1. YRuVO6 [Pc]: DFT-r2SCAN net spin moment 0.00 μB/atom
2. FeF4 [P2_12_12]: DFT-r2SCAN E_form -2.19 eV atom⁻¹
3. SiF4 [Pbcn]: DFT-r2SCAN shear modulus μ 5 GPa, Young's modulus of elasticity 13 GPa
4. Ca2RuSbO7 [Imma]: DFT-r2SCAN net spin moment 0.00 μB/atom
5. Nd2Pd3Sb4 [Pnma]: r2SCAN+rVV10 density 8.70 g/cm3, energy above the convex hull of competing phases 31 meV atom⁻¹, N(E_F) 0.35 per eV per atom
6. Ba2Ni3 [P-3m1], double counting: fixed, bands: pbesol, kelvin: 600: PBEsol+DMFT at 600 K with a fixed double counting spectral weight on magnetic ions normalised to the total at the poorer edge of the DMFT energy gap, assigned 0 if there is no gap or a broad band sets it 0.00 %
7. Zr2TiO6 [I4_1/amd], (103) facet: DFT-r2SCAN E_vac − E_VBM 6.83 eV
8. SnSiF [C2/m]: r2SCAN+rVV10 E_form -1.32 eV atom⁻¹
9. Sc2CrCo3 [P6_3/mmc]: rev-vdW-DF2 density 6.60 g/cm3, energy above the convex hull of competing phases 25 meV atom⁻¹, N(E_F) 1.06 per eV per atom
10. Nb2MoO6 [P21/c]: DFT-r2SCAN volume per atom 11.3 A^3/atom
11. La2Pd17 [R-3m]: DFT-r2SCAN shear modulus μ 41 GPa, Young's modulus of elasticity 113 GPa
12. Ca7Ni13 [Cmcm]: DFT-r2SCAN shear modulus μ 40 GPa, Young's modulus of elasticity 105 GPa
13. AgMo(PO4)F2 [P212121]: r2SCAN+rVV10 density 4.94 g/cm3, energy above the convex hull of competing phases 72 meV atom⁻¹, cohesive energy per atom 4.96 eV atom⁻¹
14. SrZrSi [P4/nmm]: DFT-r2SCAN volume per atom 26.9 A^3/atom
15. NiPd2Ag [P4/mmm]: DFT-r2SCAN volume per atom 14.6 A^3/atom
16. AgInS2 [I41/amd]: DFT-r2SCAN volume per atom 20.1 A^3/atom; vs experimental value: AgInS2 (R-3m): volume = 19.76 Å³/atom (diffraction)
17. Si2Se3 [P-3]: r2SCAN+rVV10 E_form -0.44 eV atom⁻¹
18. MgAl4V3B4O16 [Pm]: r2SCAN+U volume per atom 9.0 A^3/atom
19. NiBTe3 [P-3]: r2SCAN+rVV10 net spin moment 0.00 μB/atom
20. Y3GeTaCl5 [P2_1/m]: r2SCAN+rVV10 density 5.02 g/cm3, energy above the convex hull of competing phases 85 meV atom⁻¹, cohesive energy per atom 5.18 eV atom⁻¹, N(E_F) 0.27 per eV per atom
21. Ca2HfRuO6 [Cc], (22-3) facet: DFT-r2SCAN surface energy γ 1.47 J/m2
22. Bi2O3 [R3m]: DFT-r2SCAN calculated band gap 2.51 eV; vs experimental value: Bi2O3 (α, monoclinic, P21/c): band gap = 2.85 eV
23. NaAlTe2 [P3_121], (10-11) facet: DFT-r2SCAN surface energy γ 0.32 J/m2
24. PtAlSi [F-43m], (110) surface: DFT-r2SCAN surface energy γ 1.53 J/m2